Simulation summary

With DFT (r2SCAN), we obtain for NaAsTeSe in #9 a volume of 29.3 Å³ per atom.

Calculations on Li₂MnN₃ in #36 with DFT (r2SCAN) yield a volume of 11.0 Å³ per atom.

With DFT (r2SCAN), we obtain for Li2Si2O5 in P1 a volume of 12.1 Å³ per atom. Experiment gives Li2Si2O5 (Ccc2) a volume of 11.23 Å³/atom (293 K, diffraction).

With DFT (r2SCAN), we obtain for YIr₃B₂ in #191 a volume of 13.4 Å³ per atom. When YIr3B2 (C2/m) is measured, the volume is 13.18 Å³/atom (diffraction).